DFT results

With SevenNet-l3i5+D3(BJ) (machine-learned potential), we obtain for Zn2CdTe3 (Cc) a cell volume per atom of 30.3 Å³/atom.

With DFT-PBEsol, we obtain for ScSrBaSbO6 (Cm) a ⟨ε_∞⟩ of 4.450 and a directionally averaged long-wavelength refractive index of 2.110.

Calculations on FeCsF6 (R-3m) with DFT-r2SCAN (remark: doubtful: two programs disagree under PBEsol) yield a largest atomic spin magnetic moment of 2.410 Bohr magnetons.

With DFT-r2SCAN, we obtain for MgLa2Y (P4mm) (-1.6% biaxial strain in the (001) plane) (remark: without LO-TO splitting) a highest optical phonon frequency at Γ of 203 1/cm.

Calculations on BaCa3S4 (Cmmm) (+1.5% shear strain between [001] and [100]) with DFT-HSE06 yield a computed direct band gap of 3.207 eV.

Calculations on Pt4Mo (I4/m) (ε_biax = -1% in the (001) plane) with DFT-r2SCAN yield a lowest zone-centre optic mode frequency (negative when imaginary) of 116.7 1/cm.

Calculations on SnZn2AgSr (Imm2) with DFT-PBEsol yield a cell volume per atom of 22.0 Å³/atom.

With DFT-PBEsol, we obtain for hexagonal VB2 (sheared by +4.5% between the [0001] and [1-100] axes) a lowest zone-centre optic mode frequency (negative when imaginary) of 441.2 1/cm.

Calculations on BAl4As5 (I-4) with revTPSS yield a m_h* (harmonic average over directions) of 0.245 mₑ.

With HSEsol, we obtain for InIr7 (Fm-3m) a lowest zone-centre optic mode frequency (negative when imaginary) of 96.67 1/cm.

With rSCAN, we obtain for KVCl6 (R-3) a computed VBM–CBM gap of 1.11 eV.

With PBEsol+U, we obtain for PtRh2LaB (P4/mmm) an average DOS within approximately ±0.2 eV of the Fermi level of 0.174 states/eV per atom.

Calculations on ordered Ta0.5Nb0.5WMo4 (P-1) with vdW-DF2 yield a formation enthalpy of -0.08 eV atom⁻¹.

With DFT-PBEsol, we obtain for Mg2CdZnSe4 (P-4m2) a lowest zone-centre optic mode frequency (negative when imaginary) of 40.12 1/cm, a ⟨ε_∞⟩ of 5.973, a directionally averaged long-wavelength refractive index of 2.444 and a birefringence n_∥ − n_⊥ relative to the optic axis of -0.027.

With PET-MAD-S 1.6 (machine-learned potential), we obtain for Zn2AuMg (I4/mmm) (constrained to the MgPdZn2 lattice) (remark: without LO-TO splitting) a highest optical phonon frequency at Γ of 293 1/cm.

Calculations on Ti2TaSi3C6 (P3m1) with vdW-DF2 (remark: doubtful: the average over energy may be far from the value at the Fermi level itself, and can even change the other way) yield an average DOS within approximately ±0.4 eV of the Fermi level of 0.251 states/eV per atom.

With DFT-PBEsol, we obtain for W3Cu (Pm-3n) (on the lattice of W3Al) an average DOS within approximately ±0.2 eV of the Fermi level of 0.796 states/eV per atom.

Calculations on GaIn2Y2N5 (R-3m) (-2.25% biaxial (10-10) strain at constant perpendicular cell length) with DFT-HSE06 yield a computed direct band gap of 2.795 eV, an E(ε) − E(0) of 18.62 meV atom⁻¹ and an average in-plane stress (tensile positive) of -11.11 GPa.

Calculations on Sr2RuAlO6 (Fm-3m) (+0.5% biaxial strain in the (001) plane) with HSE12s (remark: not the ground state) yield a largest atomic spin magnetic moment of 1.863 Bohr magnetons, an E(ε) − E(0) of 0.617 meV atom⁻¹ and an average in-plane stress (tensile positive) of 1.754 GPa.

Calculations on AlCuMo (P4/nmm) with MACE-MPA-0 (machine-learned potential) yield a compression modulus of 160 GPa.

Calculations on BiAuBa2 (Fm-3m) with RPA@r²SCAN yield a formation enthalpy of -1.01 eV atom⁻¹.

With DFT-HSE06, we obtain for SnRb2As2 (Ibam) a cell volume per atom of 37.1 Å³/atom. When it is measured, the volume is 36.15 Å³/atom (diffraction).

With DFT-PBEsol, we obtain for Al4Fe6MnHf (C2/m) (remark: doubtful: the cell and its end members may not have kept one structure) a mixing energy relative to MnFe3Al2 and HfFe3Al2 in the Cmmm structure of 22.05 meV atom⁻¹.

With PBEsol+DMFT, we obtain for Ni5V (Cmmm) a max. long-lived d moment (PM state) of 0.192 Bohr magnetons, a maximum instantaneous local moment of a d shell of 1.892 Bohr magnetons and a quasiparticle mass enhancement of 1.534.

With PET-MAD-S 1.6 (machine-learned potential), we obtain for LaGe2TaO8 (I-4) a lowest zone-centre optic mode frequency (negative when imaginary) of 80.83 1/cm, a mean phonon thermal conductivity κ_ph at a temperature of 300 K of 3.059 W/(m K), a κ_L perpendicular to c at 300 K of 3.599 W/(m K), a lattice thermal conductivity κ_L along c at 300 K of 1.979 W/(m K) and a directionally averaged lattice thermal conductivity at 300 K without isotope scattering of 3.066 W/(m K).

Calculations on ZnScAl2 (F-43m) with DFT-PBEsol yield a formation enthalpy of -0.16 eV atom⁻¹.

With DFT-HSE06, we obtain for ordered BeCd0.5Zn0.5Se2 (R3m) a computed direct band gap of 2.480 eV and a m_h* (harmonic average over directions) of 0.477 mₑ.

With DFT-r2SCAN, we obtain for LiNaNb2O6 (Pmm2) a cell volume per atom of 12.5 Å³/atom.

Calculations on GaCu2Ag4 (I4/mmm) with HSEsol yield a computed VBM–CBM gap of 0.00 eV.

Calculations on CuAuBr6 (R-3) with HISS yield a computed VBM–CBM gap of 0.92 eV.

Calculations on FeV2NbTi2 (C2/m) (-4.5% biaxial (100) strain at constant perpendicular cell length) with DFT-r2SCAN (remark: doubtful: the average over energy may be far from the value at the Fermi level itself, and can even change the other way) yield an average DOS within approximately ±0.2 eV of the Fermi level of 0.751 states/eV per atom.

Calculations on CoSn2 (Fm-3m) (+1% biaxial strain in the (001) plane, other dimensions held) with DFT-r2SCAN (remark: without LO-TO splitting) yield a highest optical phonon frequency at Γ of 176 1/cm.